Computed values

With r2SCAN, we obtain for GdLuPb (P63/mmc) a volume of 28.1 A^3/atom.

Calculations on orthorhombic Sc₆NiRuGa (Immm) with r2SCAN yield a volume of 19.9 A^3/atom.

With r2SCAN+rVV10, we obtain for tetragonal Ba₂InTaO₆ (P4/mmm) a volume of 14.3 A^3/atom.

With r2SCAN, we obtain for ScRh2Cu5Zn2 (P4/mmm) a volume of 13.1 A^3/atom.

In the lab, CdV2O6 (C2/m) shows a volume of 12.01 Å³/atom (diffraction). Calculations on brannerite-type CdV₂O₆ (C2/m) with r2SCAN+U yield a volume of 11.9 A^3/atom.

In experiments on ZrTiF6 (Fm-3m), the volume is 17.29 Å³/atom (diffraction). Calculations on cubic ZrTiF₆ (Fm3̄m) with r2SCAN yield a volume of 17.3 A^3/atom.

With r2SCAN+rVV10, we obtain for wurtzite-derived BeCN₂ a volume of 6.1 A^3/atom.

Calculations on monoclinic Be₂PO₂F₅ (C2) with PBE yield a volume of 25.8 A^3/atom.

With r2SCAN, we obtain for hexagonal UTa₂B₆ (P6/mmm) a volume of 9.8 A^3/atom.

Calculations on tetragonal Rb₂NiF₅ (P4/mmm) with r2SCAN+U yield a volume of 18.0 A^3/atom.

With r2SCAN, we obtain for Tl4NdTe5 (R-3m) a volume of 34.8 A^3/atom.

Experimentally, CoF2 (P42/mnm) has a volume of 11.69 Å³/atom (diffraction). Calculations on tetragonal CoF₂ (I4̄2d) with r2SCAN+U yield a volume of 25.1 A^3/atom.

Experimentally, As (R-3m) has a volume of 21.30 Å³/atom (4 K, diffraction). With r2SCAN, we obtain for orthorhombic As (Pmma) a volume of 27.6 A^3/atom.

With r2SCAN, we obtain for monoclinic BaV₃Te₃ (P2₁/m) a volume of 26.1 A^3/atom.

With r2SCAN+U, we obtain for orthorhombic Mg₂MnO₄ (Cmmm) a volume of 10.3 A^3/atom.

Calculations on Cd2Mn3Te5 (R3m) with r2SCAN+rVV10 yield a volume of 25.7 A^3/atom.